t-ZrO2 | PBE0@PBE | theoretical band gap 6.81 eV; vs expt.: band gap = 5.8 eV (tetragonal)
O1-NiO2 (P-3m1, no. 164), -0.5% (0001) biaxial strain | PBE+D3(BJ) (remark: doubtful) | static permittivity 15.3
cubic CsCl (Pm-3m, no. 221), -4.5% (110) biaxial strain | MS2 | theoretical band gap 5.69 eV; vs expt.: unstrained CsCl (Pm-3m): band gap = 8.3 eV
monoclinic PtPdIr2Si4 (Pm, no. 6) | PBE | energy of formation -0.69 eV/atom
orthorhombic CoNi2Si6 (Immm, no. 71), uniaxially strained by +2% along [010] | r2SCAN | volume 12.8 Å³/atom
InSbSTe2, nanosheet | rSCAN (remark: doubtful) | electron affinity 4.96 eV
orthorhombic CoPtNi (Imm2, no. 44), uniaxially strained by -0.75% along [100] | PBEsol | lattice constant a 2.602 Å | lattice constant b 3.588 Å | lattice constant c 7.753 Å | density 14.35 g/cm³ | mean distance to the nearest neighbour 2.532 Å | shortest distance from Ni to its first shell of neighbours 2.529 Å
trigonal WMo3S7Te (P3m1, no. 156), +1% (0001) biaxial strain | PBE+D3(BJ) | strain normal to the (0001) plane -0.328 %
trigonal In2GaN3 (P-3m1, no. 164), +2.25% (10-10) biaxial strain | PW91 | volume 12.6 Å³/atom
trigonal Cd2ZnS2Se (P3m1, no. 156), uniaxially strained by +2.4% along [11-20] | PBE | lowest optical phonon at the zone centre (negative if imaginary) 38.33 cm⁻¹
MoSSe, sheet | PBE | theoretical band gap 1.53 eV
WMo (Cmmm) | RPBE | density of states within about 0.2 eV of the Fermi level 0.537 states/eV per atom | energy relative to the P4/mmm structure 1.83 meV/atom
Ca2PbSnO6 (P4/mmm) | SevenNet-0 (machine-learned potential) | volume 14.3 Å³/atom
monoclinic NiAl4 (C2/m, no. 12), P = 10 GPa | rev-vdW-DF2 | density of states within about 0.2 eV of the Fermi level 0.335 states/eV per atom
Cu3CTe (Amm2) | PET-OMat-S (machine-learned potential) (remark: doubtful) | volume 14.0 Å³/atom
hexagonal SrTiO3 (P6_3/mmc, no. 194), uniaxially strained by +1% along [1-100] | r2SCAN | mean transverse strain -0.312 %
FeCoSn2 (P6/mmm), +2.4% biaxial strain in the (0001) plane | PBE | net moment 0.46 μB/atom
SnSi5 (P3m1) | PET-OMat-S (machine-learned potential) | lowest optical phonon at the zone centre (negative if imaginary) 65.57 cm⁻¹
hexagonal TaSiC2 (P6_3mc, no. 186) | PBE+SOC | energy of formation 0.06 eV/atom
orthorhombic PtPdAuIn (Pmm2, no. 25), -0.5% (001) biaxial strain | PET-OMat-S (machine-learned potential) | energy relative to the unstrained cell 0.499 meV/atom | mean in-plane stress, positive in tension -0.924 GPa
trigonal V2OF5 (P3_2, no. 145) | PBE+U | volume 13.8 Å³/atom
cubic VRuSi (F-43m, no. 216) | PBE | lowest optical phonon at the zone centre (negative if imaginary) 199.5 cm⁻¹
CoPtCu (P3m1), +3% biaxial strain in the (0001) plane | PBE | strain normal to the (0001) plane -2.121 %
trigonal SbBN2 (P3m1, no. 156) | SevenNet-l3i5 (machine-learned potential) (remark: without LO-TO splitting) | top optical phonon 1033 cm-1
trigonal Ti2TaCu3 (P3m1, no. 156), P = 10 GPa | PBEsol | lattice constant a 2.672 Å | lattice constant c 13.14 Å | density 9.550 g/cm³ | mean distance to the nearest neighbour 2.602 Å | shortest distance from Ti to its first shell of neighbours 2.633 Å | longest distance from Ti to its first shell of neighbours 2.931 Å
orthorhombic ordered W0.25Mo0.75Te2 (Imm2, no. 44), -1.6% (010) biaxial strain | rVV10 | longest distance from W to its first shell of neighbours 2.759 Å | strain normal to the (010) plane 0.953 %
ZnSe2 (P63/mmc) | PBEsol (remark: doubtful) | density of states within about 0.2 eV of the Fermi level 0.686 states/eV per atom
orthorhombic ordered Mg0.75Zn0.25O (Pmm2, no. 25), +1.5% (010) biaxial strain, out-of-plane dimension fixed | PBEsol | energy relative to the unstrained cell 4.410 meV/atom | mean in-plane stress, positive in tension 4.376 GPa
wurtzite BP | MACE-MPA-0 (machine-learned potential) | volume 11.8 Å³/atom; vs expt.: BP (F-43m): volume = 11.68 Å³/atom (diffraction)
monoclinic Li2GeS3 (Cc, no. 9), applied [001]–[010] shear of +2.25% | PBE | mean distance to the nearest neighbour 2.281 Å | shortest distance from S to its first shell of neighbours 2.184 Å | longest distance from S to its first shell of neighbours 2.626 Å
trigonal ordered HgSe0.25Te0.75 (P3m1, no. 156) | PBE | shear modulus (Hill average) 12.38 GPa | Young's modulus (Hill average) 33.25 GPa | elastic constant C11 52.61 GPa | elastic constant C12 29.93 GPa | elastic constant C13 22.17 GPa | elastic constant C33 63.59 GPa
orthorhombic KScZr2O6 (Pmm2, no. 25), P = 6 GPa | PBEsol | longest distance from Zr to its first shell of neighbours 2.082 Å | change in volume -5.678 %